monoclinic Zn2CoTeO6 (space group C2/c, #15); r²SCAN+U; compression modulus: 154 GPa
monoclinic K3BiCd2O6 (space group C2/m, #12); r2SCAN; compression modulus: 84 GPa
cubic TbRuGa3 (space group Pm-3m, #221); r2SCAN; compression modulus: 122 GPa
monoclinic BaGdCl5 (space group C2/c, #15); r²SCAN+rVV10; compression modulus: 45 GPa
hexagonal Zr2PtAl3 (space group P6_3/mmc, #194); r2SCAN; compression modulus: 145 GPa
triclinic CuV2O6 (space group P-1, #2); r²SCAN+U; compression modulus: 39 GPa
inverse spinel Zn2SnO4 (space group P4_122, #91); r2SCAN; compression modulus: 165 GPa [measured: Zn2SnO4 (inverse cubic spinel, Fd-3m): bulk modulus 150 GPa (300 K, high-pressure synchrotron powder XRD)]
GaAlAsP (space group I212121); r2SCAN; compression modulus: 81 GPa
KFeAs2O7 (space group P-1); r²SCAN+rVV10; compression modulus: 47 GPa
orthorhombic Zr2Cu2Ga3 (space group Cmcm, #63); r2SCAN; compression modulus: 130 GPa
Sc2GaP (space group Cmcm); r2SCAN; compression modulus: 88 GPa
BaSc2F8 (space group C2); r²SCAN+rVV10; compression modulus: 46 GPa
monoclinic W2P3 (space group C2/m, #12); r2SCAN; compression modulus: 151 GPa
double perovskite Sr2CaTeO6; r²SCAN+rVV10; compression modulus: 125 GPa
Ba2Mg7 (space group R-3m); r2SCAN; compression modulus: 26 GPa
La12Y11GaO24(O2)12 (space group Cm); r2SCAN; compression modulus: 135 GPa